Formula; Symmetry; System; measured; Theory; Computed bandgap [eV]
CoRuPd2Si2; P-4m2, tetragonal; -; -; DFT-HSE06; 0.00
BaMgAu2Sn; F222, orthorhombic; -; -; TPSS; 0.00
AgInGeTe3S; P1, triclinic; -; -; DFT-PBEsol; 0.79
Zn2SnO4; Cmmm; -; -; DFT (LDA); 0.90
Ca2AuO2Br; R-3m; -4.5% biaxial strain in the (0001) plane; -; DFT-HSE06; 3.88
LaCo2B2; Fddd, orthorhombic; -; LaCo2B2 (I4/mmm): band gap = 0 eV (metallic, no gap); r2SCAN+rVV10; 0.00
BePbS2; Pmc21; -; -; B1WC; 1.74
Y3GaAl2N6; P3m1, trigonal; -; -; DFT-HSE06; 2.97
InZnRhO4; Imma, orthorhombic; -; -; DFT-HSE06; 2.61
NbAu2; Immm, orthorhombic; -; -; DFT-r2SCAN; 0.00
AlBP2; R3m; -; -; B3LYP; 1.93
HfZrSnS6; R3, rhombohedral; -; -; HSE06+D3(BJ); 1.13
YBi3O4Se2; Amm2; +1% biaxial strain in the (001) plane, other dimensions held; -; DFT-HSE06; 2.00
NaZnCdGaO4; I-4, tetragonal; -; -; DFT-r2SCAN; 1.67
LaLuNb2S8; I-4, tetragonal; -; -; DFT-PBEsol; 0.87
Cd2Zn3S2Se3; Imm2, orthorhombic; biaxially strained by +1.5% in the (001) plane, cell otherwise fixed; -; RS-DDH; 2.02
YRu2RhB2; Cmmm, orthorhombic; -; -; DFT (LDA); 0.00
KLiCdS2; P3m1, trigonal; -; -; MS1; 2.23
Mg3Ca; Fm-3m, cubic; -; -; DFT-PBEsol; 0.00
LiHg2AlSe4; I-4, tetragonal; (110) biaxial strain, ε = +1%; -; LC-ωPBE+SOC; 6.08
SnSTe; P63mc; -1% uniaxial strain along [1-100]; -; r2SCAN+D3(BJ); 0.00
CsRbK2CdAs2; R3m, rhombohedral; -; -; SCAN+rVV10; 0.76
Ti6Si2As; P-62m, hexagonal; -; -; DFT-r2SCAN; 0.00
Cd4SnS5; I4/mmm, tetragonal; -; -; DFT-HSE06; 0.00
Hf5TiS6; P-62m, hexagonal; (0001) biaxial strain, ε = +1%; -; DFT (LDA); 0.00
Y2RuSi; P4/mmm, tetragonal; -; -; DFT (LDA); 0.00
Hf2S3Te; Pm, monoclinic; -; -; HSEsol; 0.38
Hf2NbGa; P4/mmm, tetragonal; -; -; DFT-HSE06; 0.00
monoclinic As2Se3; P21/c; -3% uniaxial strain along [001]; unstrained As2Se3 (monoclinic, P21/c): optical gap = 2.0 eV (single crystal, 10 K, direct-transition fit to absorption edge); r2SCAN+rVV10; 1.47
LaIrAs2; R-3m, rhombohedral; -; -; DFT (LDA); 0.00
Na3Sr3AsSb2; P-62m, hexagonal; P = 3 GPa; -; DFT-HSE06; 1.75
TiGeO4; I-4m2, tetragonal; (001) biaxial strain, ε = -1.2%; -; DFT-PBEsol; 2.55